Simulation summary

We ran PET-OMAD-S (machine-learned potential) on SrN (C2/m) and found that its volume is 20.7 Å³/atom.
We ran DFT (LDA) on NaInS2 (P3m1) and found that its electron effective mass is 0.19 mₑ.
We ran DFT-r2SCAN on SrBaNI (P6_3mc) and found that its E_f is -1.36 eV/atom.
We ran AM05 on Na2SnZrS4 (P2/m) and found that its E_f is -1.14 eV/atom.
When rhombohedral LaGaO3 (R-3c) ((0001) in-plane biaxial strain of +3.6%, no out-of-plane cell relaxation) is calculated with DFT-PBEsol (remark: without LO-TO splitting), the highest phonon wavenumber at q = 0 (without LO–TO splitting) is 605 cm^-1.
We ran DFT-r2SCAN on Sr2Ga2Al2TeS7 (Cm) (uniaxially strained by -2.4% along [100]) and found that its ε(0) is 9.1.
When NbW2CN2 (Cm) is calculated with SevenNet-0 (machine-learned potential) (remark: without LO-TO splitting), the highest phonon wavenumber at q = 0 (without LO–TO splitting) is 591 cm^-1.
When MnGe (P213) is calculated with HISS (remark: doubtful), the volume is 17.2 Å³/atom.
We ran vdW-DF3-opt1 on Cu2ScAlSe4 (I-42m) (biaxially strained by +1% in the (001) plane) and found that its strain-induced change in total energy is 0.814 meV per atom and its average in-plane stress (σxx + σyy)/2 (tensile > 0) is 0.663 GPa.
When Mg2LaPd2 (Fmmm) is calculated with optB88-vdW, the DOS within ~0.4 eV of EF is 0.529 states/eV per atom.
When Sc2InYN4 (P2/m) is calculated with DFT-PBEsol (remark: without LO-TO splitting), the highest phonon wavenumber at q = 0 (without LO–TO splitting) is 610 cm^-1.
We ran SevenNet-l3i5 (machine-learned potential) on NiAu4Cu (P4/mmm) and found that its E_f is 0.08 eV/atom.
When Ag2Ga2GeO6 (C2/m) is calculated with OFR2, the volume is 12.6 Å³/atom.
We ran DFT-PBEsol on Cs2CoCl6 (Fm-3m) and found that its E_f is -1.28 eV/atom.
When Y4RuZn3 (P4/mmm) is calculated with PET-OMat-S (machine-learned potential), the elastic tensor component C44 is 33.66 GPa, the νH is 0.279, the polycrystalline longitudinal elastic wave velocity vl is 4.282 km s⁻¹, the transverse elastic wave velocity in the polycrystal is 2.370 km s⁻¹ and the θD^el is 280.1 K.
We ran DFT-PBEsol on Na2BaSrSb2 (P-4m2) (on the lattice of Na2BaSrAs2) (remark: without LO-TO splitting) and found that its highest phonon wavenumber at q = 0 (without LO–TO splitting) is 189 cm^-1.
We ran DFT-PBEsol on MgBeGe2As4 (I-4) and found that its E_f is -0.16 eV/atom.
We ran DFT-r2SCAN on RbHI2 (I4/mcm) (constrained to the CsHI2 lattice) (remark: without LO-TO splitting) and found that its highest phonon wavenumber at q = 0 (without LO–TO splitting) is 718 cm^-1.
When Nb5Fe (P4/mmm) is calculated with DFT-r2SCAN (remark: doubtful), the total magnetic moment per atom is 0.06 μ_B/atom.
We ran DFT (LDA) on Pb3HgTe4 (R3m) (remark: doubtful: it includes the strain energy of another functional's geometry) and found that its E_f is -0.05 eV/atom.
We ran DFT-PBEsol on BaRaPdO3 (C2/c) and found that its transverse elastic wave velocity in the polycrystal is 2.319 km s⁻¹ and its θD^el is 296.4 K.
When Sr2CoZnO2Se2 (P3m1) (uniaxially strained by -0.5% along [11-20]) is calculated with r²SCAN+rVV10 (remark: not the ground state), the total magnetic moment per atom is 0.38 μ_B/atom.
When MoN (P63mc) is measured, the volume is 10.01 Å³/atom (diffraction). When MoN (R3m) is calculated with DFT-r2SCAN, the volume is 10.0 Å³/atom.
We ran DFT-PBEsol on Sr5CaAg4Zn2 (C2/m) and found that its volume is 27.5 Å³/atom.
We ran WC on B2 CoGa (Pm-3m) (+2% uniaxial strain along [001], other dimensions held) (remark: doubtful: the average over energy may be far from the value at the Fermi level itself, and can even change the other way) and found that its DOS within ~0.2 eV of EF is 0.673 states/eV per atom and its avg. Fermi velocity vF is 2.708 10⁵ m/s.
We ran PET-OMAD-S (machine-learned potential) on BaPdZn2 (R-3m) (constrained to the BaCuZn2 lattice) and found that its softest optical mode frequency at q = 0 (negative if unstable) is 55.54 cm^-1.
We ran DFT (LDA) on Hf3WCN3 (Amm2) and found that its DOS within ~0.2 eV of EF is 0.316 states/eV per atom.
Experimentally, unstrained HfB2 (P6/mmm) has a volume of 9.90 Å³/atom (diffraction). We ran DFT-HSE06 on AlB2-type HfB2 (P6/mmm) (+1% uniaxial strain along [1-100]) and found that its volume is 9.9 Å³/atom.
When Sr2Ca4TeSe5 (C2) ([100], [010] shear strain component = +3.38%) is calculated with mBEEF, the calculated band-gap energy is 2.69 eV.
We ran DFT-HSE06 on Sc2Zr2CoNiZn2 (I4mm) and found that its volume is 17.2 Å³/atom.
We ran DFT-r2SCAN on RbZn2BO3Cl2 (R32) (pressurized to 1.5 GPa) and found that its relative volume variation is -4.995 %.
When NbSi3C4 (P3m1) is calculated with DFT-HSE06, the calculated band-gap energy is 0.00 eV.